formula & symmetry & system & experiment & functional & remark & result \\
\hline
Mg$_{2}$CaS$_{3}$ & Immm & - & - & DFT-HSE06 & - & lattice parameter along the a axis 3.774 Å; lattice parameter b 5.438 Å; unit-cell edge length c 11.36 Å; calculated density 2.633 g cm⁻³; mean nearest-neighbor separation 2.611 Å \\
HgF & I4/mmm & at 1.5 GPa & - & HSE06+D3 & - & frequency of the lowest Γ-point optical mode (negative values denote imaginary frequencies) 39.67 cm^-1 \\
CdNbI$_{4}$ & C2/m & - & - & BEEF-vdW & - & calculated electronic band gap 0.0 eV \\
PdTiGe & P$\bar{6}$2m & +2% [1$\bar{1}$00] uniaxial strain & unstrained PdTiGe (P-62m): a = 6.603, c = 3.7 Å (X-ray diffraction) & DFT-r2SCAN & - & lattice parameter along the a axis 6.688 Å; unit-cell edge length c 3.674 Å; calculated density 8.033 g cm⁻³; mean nearest-neighbor separation 2.561 Å; distance from germanium to the closest atom in its first coordination shell 2.480 Å; largest Ge–ligand distance in the first coordination shell 2.745 Å \\
PtCuZn4 & C2/m & - & - & LDA (VWN) & - & DOS within ~0.2 eV of E$_{F}$ 0.300 states/eV per atom \\
As$_{2}$Se$_{3}$ & Pnma & - & - & rev-vdW-DF2 & - & hole effective mass m$_{h}$* harmonically averaged over directions 0.333 mₑ \\
C$_{8}$H$_{6}$CrS$_{4}$ & P$\bar{1}$ & - & - & rVV10 & - & bulk elastic modulus 10 GPa \\
Fe2ZrSn2 & I4/mmm & - & - & AM05 & - & magnetic moment 1.0 μB/atom \\
Na$_{3}$AsS$_{4}$ & I$\bar{4}$3m & - & - & DFT-HSE06 & - & electron effective mass m* 0.58 mₑ \\
Ni$_{8}$Pt & I4/mmm & non-spin-polarized & - & DFT-PBEsol & - & mean atomic volume 11 Å^3/atom \\
InNbHf$_{2}$ & Cmcm & - & - & DFT-r2SCAN & - & calculated electronic band gap 0.0 eV \\
Ta$_{2}$AgNaN$_{4}$ & C2 & atomic ordering with C2 symmetry & - & DFT-r2SCAN & - & electron effective mass m* 0.58 mₑ \\
NbLiO$_{2}$ & P6$_{3}$/mmc & -2.4% [11$\bar{2}$0] uniaxial strain & - & DFT-PBEsol & - & calculated lowest direct band-gap energy E$_{dir}$ 1.518 eV \\
Sn$_{2}$Mn$_{2}$La & I4/mmm & - & - & MS-PBEl & not the ground state & magnetic moment 1.5 μB/atom \\
AuTi$_{4}$AsN$_{2}$ & P$\bar{6}$m2 & - & - & DFT-r2SCAN & - & DOS within ~0.2 eV of E$_{F}$ 0.424 states/eV per atom \\
VRh8 & I4/mmm & at 3 GPa & - & DFT-HSE06 & - & calculated electronic band gap 0.0 eV \\
BeP$_{2}$ & P2$_{1}$/c & -0.5% equibiaxial strain in (010) & - & TASK & - & calculated electronic band gap 1.4 eV \\
AlCo$_{2}$Fe$_{2}$ & R$\bar{3}$m & - & - & DFT (LDA) & - & calculated electronic band gap 0.0 eV \\
Ni$_{3}$PtSi$_{2}$ & P$\bar{6}$m2 & pressurized to 3 GPa & - & DFT-r2SCAN & - & lattice parameter along the a axis 3.985 Å; unit-cell edge length c 5.117 Å; calculated density 10.09 g cm⁻³; mean nearest-neighbor separation 2.342 Å; distance from platinum to the closest atom in its first coordination shell 2.301 Å; largest Pt–ligand distance in the first coordination shell 2.666 Å \\
ZrSrSbPO₈ & Cm, #8 & constrained to the SrZrSbAsO₈ lattice & - & MS2 & - & calculated lowest direct band-gap energy E$_{dir}$ 3.412 eV \\
Tl$_{2}$TeS$_{4}$ & C2/m & - & - & BEEF-vdW & - & calculated lowest direct band-gap energy E$_{dir}$ 0.822 eV \\
BaFeIrO6 & P312 & at 1.5 GPa & - & DFT-r2SCAN & doubtful & bulk elastic modulus 110 GPa \\
WAs & Cmcm & - & - & DFT (LDA) & - & DOS within ~0.4 eV of E$_{F}$ 0.559 states/eV per atom \\
Pb4CdS4Te & I4/m & - & - & DFT-PBEsol & - & mean atomic volume 26 Å^3/atom \\